Calculated properties

At the SevenNet-l3i5 (machine-learned potential) level, Al₃As₂Sb (P3m1) (under uniaxial strain of -0.75% in the [11̄00] direction) shows a volume of 25.6 Å³/atom. At the rev-vdW-DF2 level, PbZnSe₂ (R3m) shows a volume of 27.4 Å³/atom. According to r²SCAN, LaYAu₂Bi₄ (P4mm) has a density of states within about 0.2 eV of the Fermi energy of 0.380 states/eV per atom. At the MEAM (force field) level, MnFe₂ (Fmmm) (-1.5% isotropic strain within the (001) plane) shows a total energy per atom referenced to zero strain of 5.635 meV per atom and a mean in-plane stress (negative in compression) of -5.226 GPa. At the PET-OMAD-S (machine-learned potential) level, Ge₂Sc₂Te₅ (R3m) (remark: doubtful: it includes the strain energy of another functional's geometry) shows an E_form of -0.69 eV/atom. At the revPBE level, tetragonal perovskite PbTiO₃ (+2.4% (100) biaxial strain, out-of-plane dimension fixed) shows a computed minimum direct energy gap of 2.863 eV. According to SevenNet-l3i5 (machine-learned potential), CsScCl₄ (R3̄m) (remark: without LO-TO splitting) has an ω_max(Γ) of 329 1/cm. At the GFN1-xTB (tight binding) level, ScIn7N8 (C2/m) shows a volume of 11.5 Å³/atom. At the AM05 level, NbSiCSn (P3m1) shows a computed electronic band gap of 0.00 eV. According to LDA, GaAlAsSb (P3m1) (-2% isotropic strain within the (0001) plane) has a me* of 0.29 m_e. According to HSE03, a sheet of SnZrS2Se2 has an EA of 6.13 eV. At the EAM (force field) level, AlCu (P4/mmm) (remark: doubtful: it relaxed to a cell whose proportions differ from the given one's by over 8%; without LO-TO splitting) shows an ω_max(Γ) of 319 1/cm. When LuNi5 (P6/mmm) is measured, the volume is 13.39 Å³/atom (diffraction). According to GGA-PBE, LuNi5 (P6/mmm) has a volume of 13.4 Å³/atom. When SrCd2Sb2 (P-3m1) is measured, the volume is 30.04 Å³/atom (diffraction). At the PET-OMat-S (machine-learned potential) level, SrCd₂Sb₂ (P3̄m1) shows a volume of 31.5 Å³/atom. At the MACE-MPA-0 (machine-learned potential) level, Mo₃W₅N₈ (C2/m) (under uniaxial strain of -2.4% in the [001] direction) shows a total energy per atom referenced to zero strain of 16.30 meV per atom and a σ (uniaxial, tension positive) of -21.85 GPa. At the PET-OMAD-S (machine-learned potential) level, Ge₇Si (Pmn2₁) shows a volume of 22.3 Å³/atom.